Formula & Space group & Case & Method & Calculated energy gap [eV] & experiment \\
\hline
Sn2Ge2STe3 & Pm & - & PBE0 & 1.2 & - \\
WSn3S6Te2 & P3m1 & on the lattice of WMo3S6Te2 & rVV10 & 0.0 & - \\
AlSiP & R3m & under biaxial strain of +2.25% in the (112̄0) plane & vdW-DF-cx & 0.9 & - \\
Cd₂ZnC₃N₆ & C2/m & under biaxial strain of +2% in the (010) plane & HSE & 3.4 & - \\
CClF3 & Cmc21 & at 2 GPa & BLYP+D3(BJ) & 6.1 & - \\
InScO3 & Imma & on the lattice of YScO3 & GGA-PBEsol & 1.1 & - \\
CuYTe₂ & P2/m & - & HSE & 0.8 & CuYTe2 (low-temperature trigonal, P-3m1): band gap 0.6 eV (ceramic) \\
ordered Mg₀.₅Hg₀.₂₅Zn₀.₂₅S & I4̄2m & - & WC & 1.6 & - \\